Computed values

Ag2ClBr in No. 74, biaxial ε∥ = +3.6%, (001) plane by HSE06@PBE → calculated band gap 1.89 eV
CdI2-type CoBr2, non-spin-polarized by r2SCAN → calculated band gap 0.00 eV [measured: CoBr2 (P-3m1): band gap = 3.0 eV (film, 1 layer, scanning tunnelling spectroscopy)]
CsTlClBr in No. 99 by GW (G0W0 from LDA) → calculated band gap 4.85 eV
MgIn2O4 in No. 227, in the unit cell of CdIn2O4 by PBEsol → calculated band gap 1.51 eV